DFT results

When GeSc₂Se₂Te₂ in R3m is calculated with PBE+D3(BJ), the DOS near EF (about ±0.2 eV) is 0.795 states/eV per atom. When WMoSe₂Te₂ in P3m1 (under biaxial strain of -1.5% in the (0001) plane, other dimensions fixed) is calculated with GW (G₀W₀@PBE), the computed minimum direct band gap is 1.613 eV. When VPt₂Si₃ in Pmc2₁ is calculated with rev-vdW-DF2, the volume per atom is 14 Å3/atom. We ran rigid-ion Morse (force field) on β-quartz GeO2 in P6222 and found that its energy relative to the Pccn phase is -16.27 meV per atom. When Pb2HfTiO6 in Pmm2 is calculated with rVV10+U, the lowest q = 0 optical phonon frequency ν_opt (minus sign if imaginary) is 34.10 cm⁻¹. When InAl₃P₂As₂ in R3m (under biaxial strain of -2.25% in the (0001) plane, other dimensions fixed) is calculated with PET-MAD-S 1.6 (machine-learned potential), the energy relative to the unstrained structure is 13.05 meV per atom and the mean in-plane stress σ∥ (positive = tensile) is -4.253 GPa. We ran DFT (PBE) on PdNi₇ in Pmmm (+0.75% isotropic strain within the (001) plane) and found that its DOS near EF (about ±0.2 eV) is 1.697 states/eV per atom, its spin polarization P close to the Fermi level is -80.05 %, its largest single-site spin moment (m_max) is 0.682 μ_B, its energy relative to the unstrained structure is 1.186 meV per atom and its mean in-plane stress σ∥ (positive = tensile) is 2.372 GPa. When Hf₂Ti₃N₅ in R3̄m is calculated with DFT (r2SCAN), the DOS near EF (about ±0.2 eV) is 0.395 states/eV per atom. We ran PET-MAD-S 1.6+D3(BJ) (machine-learned potential) on Al₃V₃N₈ in R3̄m (-4.5% isotropic strain within the (0001) plane) and found that its volume per atom is 9 Å3/atom. When a free-standing 2D crystal of Sb₂STe₂ (biaxial in-plane strain ε = -0.75%) is calculated with DFT (PBEsol) (remark: doubtful), the electron affinity is 4.0 eV. We ran vdW-DF-cx on cesium strontium fluoride (CsSrF₃) in R3̄c and found that its volume per atom is 21 Å3/atom. When Si₂GeO₆ in C2 (+0.8% isotropic strain within the (001) plane) is calculated with GLLB-SC (remark: doubtful), the hole conductivity effective mass (directional harmonic mean) is 4.043 m₀. When ZrTaC in R3m is calculated with RPBE, the formation enthalpy is -0.6 eV/atom. We ran HSE06@PBE on BaAl2HfO6 in I-42m and found that its computed minimum direct band gap is 5.145 eV. We ran rigid-ion Morse (force field) on GeSiO4 in Cmmm (+2% biaxial strain in the (100) plane) and found that its energy relative to the unstrained structure is 11.88 meV per atom and its mean in-plane stress σ∥ (positive = tensile) is 10.40 GPa. When InGa₂P₃ in Cc is calculated with DFT (LDA), the a is 6.772 angstrom, the b-axis lattice constant is 11.75 angstrom, the length of lattice vector c is 6.761 angstrom, the calculated density is 4.540 g/cc, the mean nearest-neighbor separation is 2.361 angstrom and the conventional unit cell angle β is 109.3 degrees. We ran PBE+D3 on a free-standing 2D crystal of cadmium(II) fluoride (CdF₂) (uniaxial strain of +3.2% parallel to the shortest primitive vector) and found that its lowest q = 0 optical phonon frequency ν_opt (minus sign if imaginary) is 220.9 cm⁻¹. When MgCdHg₂Te₄ in Pmm2 (uniaxial strain ε = +1.5% along [001]) is calculated with DFT (PBE), the energy relative to the unstrained structure is 0.538 meV per atom and the uniaxial normal stress (compression negative) is 0.334 GPa. When CSi2 in P-3m1 (+0.75% uniaxial strain along [11-20]) is calculated with DFT (PBEsol), the avg. transverse strain εT is -0.101 %. We ran DFT (PBEsol) on hcp aluminum in P6₃/mmc (remark: without LO-TO splitting) and found that its ω_max(Γ) is 312 cm⁻¹. We ran PET-OMAD-S (machine-learned potential) on Sc₆AlInN₈ in P2/m (uniaxial strain ε = +1% along [010]) and found that its energy relative to the unstrained structure is 1.190 meV per atom and its uniaxial normal stress (compression negative) is 3.451 GPa. We ran DFT (r2SCAN) on LaNi₃Pb₂ in P6/mmm and found that its DOS near EF (about ±0.2 eV) is 1.038 states/eV per atom. We ran HSE06@PBE on Cs2Zn3N2S in P6/mmm and found that its computed minimum direct band gap is 1.404 eV. When LaSc₂S₄Br in P4/mmm is calculated with DFT (PBE), the hole conductivity effective mass (directional harmonic mean) is 0.623 m₀, the G_Hill is 15.31 GPa, the modulus of elasticity (Hill average) is 41.99 GPa, the elastic stiffness coefficient c11 is 87.50 GPa and the elastic stiffness coefficient c12 is 58.59 GPa. We ran SevenNet-l3i5 (machine-learned potential) on TiTaMo₆ in P4/mmm (uniaxial strain ε = +1% along [100]) and found that its energy relative to the unstrained structure is 0.629 meV per atom and its uniaxial normal stress (compression negative) is 1.245 GPa. When huanzalaite (magnesium tungsten oxide) is calculated with HSE06@PBE, the computed minimum direct band gap is 5.232 eV. Experiment gives MgWO4 (P2/c) a band gap of 4.95 eV (77 K, excitation threshold of thermally stimulated luminescence). When Ru3Co in Imm2 (-1.5% uniaxial strain along [010]) is calculated with PBE+rVV10L, the magnetic moment is 0.2 μB/atom. When hexagonal La2O3 in P-3m1 (-4.5% biaxial strain in the (11-20) plane, other dimensions held) is calculated with DFT (PBE), the hole conductivity effective mass (directional harmonic mean) is 1.268 m₀, the energy relative to the unstrained structure is 57.72 meV per atom and the mean in-plane stress σ∥ (positive = tensile) is -13.50 GPa. When wurtzite indium(III) arsenide (under biaxial strain of +1% in the (112̄0) plane, other dimensions fixed) is calculated with DFT (LDA) (remark: without LO-TO splitting), the ω_max(Γ) is 215 cm⁻¹. In the lab, InAs (P63mc) shows a highest zone-centre phonon of 217.2 cm⁻¹ (nanostructure, 78 K, Raman scattering). We ran DFT (PBE) on GaScBN₃ in P3m1 and found that its electron effective mass is 0.94 m₀. When In2GaAlO6 in Cm (+1% biaxial strain in the (001) plane) is calculated with DFT (PBEsol), the volume per atom is 12 Å3/atom. We ran MACE-MPA-0 (machine-learned potential) on TiWAl₄ in Amm2 (uniaxial strain ε = +1% along [001]) and found that its volume per atom is 15 Å3/atom.